- SnSr2O4 [No. 55]: GW (G0W0@HSE06) calculated largest energy gap near the Fermi level 4.756 eV, calculated energy gap between occupied and unoccupied states 4.756 eV; vs measured: SnSr2O4 (Cmce): optical gap 4.6 eV (roughly, at an unstated temperature, by optical absorption)
- AuCsI4O12 [No. 5], nitrogen-for-oxygen substitution (N_O) (site 3 of 6), 8.33% N doping: DD-RSH-CAM calculated largest energy gap near the Fermi level 4.929 eV, calculated energy gap between occupied and unoccupied states 4.929 eV, total spin magnetic moment of the cell 1 μB, highest spin moment of any atom 0.694 μB; vs measured: undoped AuCsI4O12 (C2): band gap 2.6 eV
- IrRb2CsO4 [No. 119], fluorine-for-oxygen substitution (F_O), 1 in every 16 substituted: HSE06 (remark: doubtful) calculated largest energy gap near the Fermi level 1.225 eV
- Ga7InTe3Se5 [No. 156], sulfur-for-selenium substitution (S_Se) (site 3 of 5), 1 in every 15 substituted: HSE06+D3(BJ) calculated largest energy gap near the Fermi level 1.129 eV, calculated energy gap between occupied and unoccupied states 1.129 eV
- In2K3Br5 [No. 139], neutral potassium vacancy (V_K) (site 1 of 2), 30-site supercell: AM05 calculated largest energy gap near the Fermi level 1.777 eV, calculated energy gap between occupied and unoccupied states 0.000 eV
- ZnCd5Se6 [No. 1], neutral selenium vacancy (V_Se) (site 4 of 6), 24-site supercell: HSE06 calculated largest energy gap near the Fermi level 1.561 eV, calculated energy gap between occupied and unoccupied states 1.561 eV
- TcSrO3 [No. 12], indium-for-technetium substitution (In_Tc), 1 in every 6 substituted: HSE06 calculated largest energy gap near the Fermi level 1.449 eV, calculated energy gap between occupied and unoccupied states 1.449 eV
- Al3BP2As2 [Pmm2]: r2SCAN calculated largest energy gap near the Fermi level 0.983 eV, calculated energy gap between occupied and unoccupied states 0.983 eV